Simulation summary

compound	space group	theory	calculated band gap [eV]	experiment
MoCdSeO₆	P2₁2₁2, No. 18	DD-r2SCANH with spin-orbit coupling	5.26	-
Rb₂Hf₃O₈	P2₁/m, No. 11	HSE	4.85	-
GaSiAsSe	P-6m2	DD-r2SCANH with spin-orbit coupling	1.21	-
K₃O₂Br	P4/mmm, No. 123	HSE	2.91	-
antimony arsenide	P6₃mc, No. 186	HSE06 with spin-orbit coupling	0.00	SbAs (R3m): band gap 0 eV (metallic, no gap)
Sb₄TeS₅	Pmn2₁, No. 31	DD-r2SCANH with spin-orbit coupling	1.55	-
AgBaP₃	P2₁2₁2₁, No. 19	HSE	1.50	-
AlScN₂	Pna2₁, No. 33	HSEsol	3.87	-
hexaindium heptasulfide	Pmmn, No. 59	HSE	2.14	In6S7 (P21/m): band gap 0.64 eV (single crystal, electrical conductivity and Hall coefficient against temperature)
AlGa₁₂InN₁₄	R3, No. 146	HSE	2.89	-
hexagonal GST-147	P-3m1, No. 164	HSE	0.50	GeSb4Te7 (amorphous): optical gap 0.5 eV (film, optical transmission)
Bi₄Na₁₂O₁₁	Cm, No. 8	HSE	1.79	-
Sn₂PtTl₂Cs₂Te₉	Fmmm, No. 69	HSE	0.65	-
AuAlTe2	I-42d	HSE06+D3	1.40	-
lithium calcium phosphate	P31c, No. 159	GGA-PBEsol	5.26	-
InPS	P2₁3, No. 198	HSE	1.30	-